formula & symmetry & system & theory & remark & result & expt. \\
\hline
ZrTi2VSi4 & Pmm2 & - & PBEsol & - & longest Zr bond length in the first coordination shell 3.015 Å & - \\
CdZnSe2 & P-4m2 & - & r2SCAN & - & calculated band gap 1.4 eV & CdZnSe2 (alloy, F-43m): band gap 2.1 eV (experimental value quoted from Adachi's 2009 compilation) \\
rock-salt InN & Fm-3m, No. 225 & ε_[001] = +1.5%, uniaxial & SCAN & - & cell volume per atom 13 A^3/atom & unstrained InN (P63mc): volume 15.39 Å³/atom (diffraction) \\
rock-salt NaBr & Fm-3m, No. 225 & - & HSE06@PBE & - & calculated band gap 5.3 eV & band gap 7.5 eV (NaCl structure) \\
bcc V & - & +1% isotropic strain within the (110) plane & PET-MAD-S 1.6 (machine-learned potential) & - & elastic strain energy 0.770 meV/atom; direction-averaged in-plane stress σip (positive for tension) 0.938 GPa & - \\
ordered Sr0.5Ca0.5SnO3 & Pmma, No. 51 & 67% unlike-species pairs, Pmma ordering & r2SCAN+D3(BJ) & doubtful: it includes the strain energy of another functional's geometry & enthalpy of formation -2.6 eV atom⁻¹ & - \\
Zr3CN2 & Immm, No. 71 & +2% uniaxial deformation along [001], cell otherwise fixed & CHGNet 0.3.0 (machine-learned potential) & - & elastic strain energy 4.711 meV/atom; applied uniaxial stress (σ > 0 for tension) 5.756 GPa & - \\
Nb2S5 & I4/mmm & - & SevenNet-l3i5 (machine-learned potential) & doubtful: it relaxed to a cell whose proportions differ from the given one's by over 8%; without LO-TO splitting & highest optical phonon frequency at Γ 480 cm^-1 & - \\
ScBN2 & P-6m2 & on the lattice of AlBN2 & rev-vdW-DF2 & - & DOS near EF (about ±0.2 eV) 0.461 states/eV per atom; average band velocity magnitude at EF 2.412 10⁵ m/s & - \\
CrZrHfN3 & P3m1 & on the lattice of CrTiHfN3 & r2SCAN & - & magnetic moment per atom 0.0 Bohr magnetons per atom & - \\
Ge2SiN4 & Cc, No. 9 & ε_[010] = -2%, uniaxial & r2SCAN & - & average electron effective mass 0.31 mₑ & - \\
Zr3Ag & Pm-3m, No. 221 & (001)-plane biaxial strain: -1.5%, cell clamped out of plane & MACE-MPA-0 (machine-learned potential) & - & lowest Γ-point phonon frequency excluding acoustic modes (imaginary reported as negative) 106.2 cm^-1 & - \\